{"formula": "NaLiTa2O6", "sg": "R3, #146", "xc": "DFT (LDA)", "remark": "doubtful: it includes the strain energy of another functional's geometry", "ΔH_f [eV per atom]": -2.94}
{"formula": "Sc2InGaN4", "sg": "P4/mmm, #123", "xc": "DFT (LDA)", "remark": "doubtful: it includes the strain energy of another functional's geometry", "ΔH_f [eV per atom]": -1.21}
{"formula": "Zn2Cd3SSe2Te2", "sg": "Cm, #8", "xc": "DFT (PBE)", "ΔH_f [eV per atom]": -0.55}
{"formula": "TiMoN2", "sg": "P-3m1, #164", "xc": "DFT (LDA)", "ΔH_f [eV per atom]": -1.43}
{"formula": "ordered W0.5Mo0.5", "sg": "Imma, #74", "xc": "MACE-MPA-0 (machine-learned potential)", "ΔH_f [eV per atom]": 0.00}
{"formula": "GeAsSe", "sg": "Pnna, #52", "case": "two-dimensional (2D) nanosheet, 1-layer slab", "xc": "DFT (LDA)", "remark": "doubtful: it includes the strain energy of another functional's geometry", "ΔH_f [eV per atom]": -0.05}
{"formula": "Mg2CdZnO4", "sg": "P4mm, #99", "xc": "DFT (PBEsol)", "ΔH_f [eV per atom]": -1.95}
{"formula": "SnPtS2Se2", "sg": "Pm, #6", "case": "two-dimensional (2D) nanosheet, 1-layer slab", "xc": "DFT (r2SCAN)", "remark": "doubtful: it includes the strain energy of another functional's geometry", "ΔH_f [eV per atom]": -0.45}
{"formula": "Ge3SiC", "sg": "Cm", "xc": "PET-OMat-S (machine-learned potential)", "ΔH_f [eV per atom]": 0.31}
{"formula": "ScVTe10", "sg": "Amm2, #38", "case": "two-dimensional (2D) nanosheet, 1-layer slab", "xc": "PBE+D3(BJ)", "ΔH_f [eV per atom]": -0.18}
{"formula": "ZrSi2GeO8", "sg": "P2/m, #10", "xc": "DFT (PBEsol)", "ΔH_f [eV per atom]": -2.61}
{"formula": "Ti2NbVN4", "sg": "Pmmm, #47", "xc": "PET-OMat-S (machine-learned potential)", "ΔH_f [eV per atom]": -1.35}
{"formula": "WMoTe4", "case": "sheet", "xc": "SevenNet-l3i5 (machine-learned potential)", "ΔH_f [eV per atom]": -0.21}
{"formula": "TiMo3CN3", "sg": "P3m1, #156", "xc": "PET-MAD-S 1.6 (machine-learned potential)", "ΔH_f [eV per atom]": -0.68}
{"formula": "CsRbMg2Cl6", "sg": "P-6m2, #187", "xc": "DFT (r2SCAN)", "remark": "doubtful: it includes the strain energy of another functional's geometry", "ΔH_f [eV per atom]": -2.26}
{"formula": "CaMg2CdN2I2", "sg": "Cmm2", "xc": "DFT (PBEsol)", "ΔH_f [eV per atom]": -0.68}
{"formula": "Hf2W3Ti3Si8", "sg": "Pmm2", "xc": "WC", "remark": "doubtful: it includes the strain energy of another functional's geometry", "ΔH_f [eV per atom]": -0.36}
{"formula": "ordered AlP0.25As0.75", "sg": "I-42m, #121", "xc": "DFT (PBEsol)", "ΔH_f [eV per atom]": -0.47}
{"formula": "Be2Pb2As3P", "sg": "R3m, #160", "xc": "DFT (PBEsol)", "ΔH_f [eV per atom]": 0.10}
{"formula": "Ga3Al2P4As", "sg": "Cm", "xc": "DFT (PBEsol)", "ΔH_f [eV per atom]": -0.45}
{"formula": "HfGeTe4", "sg": "Cmc21, #36", "xc": "PET-MAD-S 1.6 (machine-learned potential)", "ΔH_f [eV per atom]": -0.54}
{"formula": "Zr2S2SeTe", "sg": "Pm", "case": "sheet, 1 layer", "xc": "PBE+D3(BJ)", "ΔH_f [eV per atom]": -1.27}
{"formula": "Hf2ZrTi3H6", "sg": "Pm, #6", "xc": "SevenNet-l3i5 (machine-learned potential)", "ΔH_f [eV per atom]": -0.42}
{"formula": "In3Ga3S2Se4", "sg": "Cm, #8", "case": "two-dimensional (2D) nanosheet, 1-layer slab", "xc": "PBE+D3(BJ)", "ΔH_f [eV per atom]": -0.49}
{"formula": "IrRuO4", "sg": "Cmmm, #65", "xc": "DFT (PBE)", "ΔH_f [eV per atom]": -0.94}
{"formula": "TaWSi4", "sg": "Cmmm", "xc": "r2SCAN+SOC", "remark": "doubtful: it includes the strain energy of another functional's geometry", "ΔH_f [eV per atom]": -0.33}
{"formula": "Zn3S2Se", "sg": "Cm, #8", "xc": "r2SCAN+D3(BJ)-ATM", "ΔH_f [eV per atom]": -0.96}
{"formula": "layered α-LiAlO2", "expt.": "LiAlO2 (P41212): formation enthalpy = -1190 kJ/mol (298 K, Kubaschewski's thermochemical tables)", "xc": "DFT (r2SCAN)", "remark": "doubtful: it includes the strain energy of another functional's geometry", "ΔH_f [eV per atom]": -2.93}
{"formula": "ordered Cs0.875K0.125F", "sg": "Fm-3m, #225", "xc": "DFT (PBEsol)", "ΔH_f [eV per atom]": -2.67}
{"formula": "Ag4Pb2SiGeS8", "sg": "C2, #5", "xc": "MACE-MPA-0 (machine-learned potential)", "ΔH_f [eV per atom]": -0.26}
{"formula": "MgCdZn2O4", "sg": "Amm2, #38", "xc": "vdW-DF-cx", "remark": "doubtful: it includes the strain energy of another functional's geometry", "ΔH_f [eV per atom]": -1.70}
{"formula": "3R-NbSe2", "xc": "PBE+D3(BJ)", "ΔH_f [eV per atom]": -0.86}